Calculated properties

PBEsol predicts that GeSi2O6 (C2) (+4.5% shear strain between [010] and [100]) has a lowest optical phonon at the zone centre (negative if imaginary) of 115.0 cm⁻¹.
PBE predicts that ordered Si0.5Sn0.5 (P63/mmc) has an energy of formation of 0.4 eV/atom.
vdW-DF-cx predicts that KSrCO3F (P-6m2) (on the lattice of KCaCO3F) has a mean electron mass of 0.61 m_e.
PBE gives PdIn (Pm-3m) a density of states within about 0.2 eV of the Fermi level of 0.380 states/eV per atom, a mean Fermi velocity of 9.361 10⁵ m/s, a shear modulus (Hill average) of 25.91 GPa, a Young's modulus (Hill average) of 72.15 GPa, an elastic constant C11 of 128.0 GPa and an elastic constant C12 of 103.6 GPa.
r²SCAN predicts that ordered ZnS0.75Se0.25 (Pm) has a volume of 20 Å³/atom.
r²SCAN predicts that ordered CuS0.5Se0.5 (P4mm) (on the lattice of Fe2SSe) has a density of states within about 0.2 eV of the Fermi level of 0.685 states/eV per atom and a mean Fermi velocity of 4.258 10⁵ m/s.
r²SCAN gives GaSb (P4/nmm) (on the lattice of AlSb) (remark: doubtful) a density of states within about 0.2 eV of the Fermi level of 0.427 states/eV per atom and a mean Fermi velocity of 9.117 10⁵ m/s.
r²SCAN predicts that Ta5NbN6 (R3) (at 12 GPa) has a calculated band gap of 0.0 eV.
LAK gives PtCd2Zn (P4/mmm) (+2% uniaxial strain along [001]) a density of states within about 0.2 eV of the Fermi level of 0.315 states/eV per atom and a mean Fermi velocity of 10.55 10⁵ m/s.
PBEsol predicts that Cu3Se2Te (P3m1) (+2% biaxial strain in the (0001) plane) has a strain normal to the (0001) plane of -1.134 %.
PET-MAD-S 1.6 (machine-learned potential) predicts that VTiSi2 (Cmmm) has a shear modulus (Hill average) of 65.50 GPa, a Young's modulus (Hill average) of 171.0 GPa, a Poisson's ratio (Hill average) of 0.305, a longitudinal speed of sound in a polycrystal of 7.022 km/s, a transverse speed of sound in a polycrystal of 3.719 km/s and an elastic Debye temperature of 518.6 K.
PET-OMAD-S (machine-learned potential) gives zincblende CoN (-2.4% uniaxial strain along [111]) (remark: without LO-TO splitting) a top optical phonon of 641 cm-1.
LDA gives GeSi5N8 (I-4) (-0.8% biaxial strain in the (001) plane) a mean electron mass of 0.61 m_e.
PET-OMat-S (machine-learned potential) gives FeGa2Se4 (I-42m) a shear modulus (Hill average) of 20.56 GPa, a Young's modulus (Hill average) of 51.96 GPa, a highest zone-centre vibration of the computed cell of 255.0 cm⁻¹, a Poisson's ratio (Hill average) of 0.264, a longitudinal speed of sound in a polycrystal of 3.624 km/s and a transverse speed of sound in a polycrystal of 2.053 km/s.
SevenNet-l3i5 (machine-learned potential) gives Pb3ZrSn2O9 (P4/mmm) (remark: without LO-TO splitting) a top optical phonon of 706 cm-1.
Experiment gives CrAu4 (I4/m) an ordered moment of 3.2 μB (Au4X structure, for Cr, literature magnetic measurement). PBE predicts that CrAu4 (I4/m) has a density of states within about 0.2 eV of the Fermi level of 0.492 states/eV per atom, a spin polarisation near the Fermi level of 27.00 %, a largest spin moment on one atom of 3.548 μB, a Drude plasma energy (mean over directions) of 5.585 eV, a Drude plasma energy (in the basal plane) of 5.639 eV and a Drude plasma energy (along c) of 5.475 eV.
Experiment gives CuInO2 (R-3m) a volume of 13.60 Å³/atom (diffraction). PBEsol+D3(BJ) predicts that delafossite CuInO2 (R-3m) has a volume of 13 Å³/atom.
In experiments on unstrained Co2MnSi (L2_1 full Heusler, Fm-3m), the saturation moment per atom is 1.268 μB (4 K, neutron diffraction). AM05 predicts that Heusler Co2MnSi (Fm-3m) (+2.25% shear strain between [110] and [001]) has a net moment of 1.2 μB/atom.
In the lab, AlP (F-43m) shows a density of 2.4 g/cm³ (cubic, 300 K) and a = 5.46 Å (300 K). PBEsol predicts that zincblende AlP has a density of 2.350 g/cm³, a mean distance to the nearest neighbour of 2.369 Å, a lattice constant a of 5.471 Å and a mean distance from the P site to its 4 nearest neighbours of 2.369 Å.
LDA predicts that HfWO4 (Pc) has a density of states within about 0.4 eV of the Fermi level of 0.323 states/eV per atom.
PBE gives PtNi2Cu4 (R3m) (-1% uniaxial strain along [0001]) a volume of 12 Å³/atom.
Measurements on Mg2As2O7 (C2/m) find a volume of 11.77 Å³/atom (diffraction). MACE-MPA-0+D3(BJ) (machine-learned potential) gives thortveitite-type Mg2As2O7 a volume of 12 Å³/atom.
PBEsol gives ordered RuNiGe0.75Si1.25 (Pm) a density of states within about 0.4 eV of the Fermi level of 0.333 states/eV per atom.
SevenNet-0 (machine-learned potential) gives Sr2HfPbO6 (I4/m) a volume of 15 Å³/atom.
PBE gives ordered Zr0.5Ti0.5Br1.5Cl1.5 (P31m) (+1% biaxial strain in the (0001) plane) a density of states within about 0.2 eV of the Fermi level of 0.534 states/eV per atom, a spin polarisation near the Fermi level of 80.57 % and a largest spin moment on one atom of 0.294 μB.
Measurements on Si (Fd-3m) find a shear modulus of 64.1 GPa, a Young's modulus of 170 GPa, a C11 of 165.6 GPa (298 K), a C12 of 63.93 GPa (diamond, 298 K, p-type, 410 ohm cm, ultrasound) and a C44 of 79.57 GPa (diamond, 293 K). LDA gives diamond cubic Si a shear modulus (Hill average) of 65.89 GPa, a Young's modulus (Hill average) of 161.1 GPa, an elastic constant C11 of 164.1 GPa, an elastic constant C12 of 63.09 GPa and an elastic constant C44 of 78.75 GPa.
HSE06 gives a sheet of CdH2O2 a calculated smallest direct gap of 3.701 eV.
r²SCAN gives rhombohedral LaAlO3 (R-3c) (remark: without LO-TO splitting) a top optical phonon of 767 cm-1.
PBE predicts that a sheet of Zr3Se5S has a hole mass (harmonic mean over directions) of 0.194 m_e.
PBE0@PBE gives InGa3Se2S2 (P3m1) (-1.5% uniaxial strain along [1-100]) a calculated band gap of 2.5 eV.
PET-MAD-S 1.6 (machine-learned potential) predicts that LaIr3Si2 (P6/mmm) (-3% biaxial strain in the (0001) plane) has a volume of 16 Å³/atom.
PET-OMAD-S (machine-learned potential) gives ScAlIn2O6 (R3) (-1.2% biaxial strain in the (10-10) plane) an energy relative to the unstrained cell of 2.750 meV/atom and a mean in-plane stress, positive in tension of -3.302 GPa.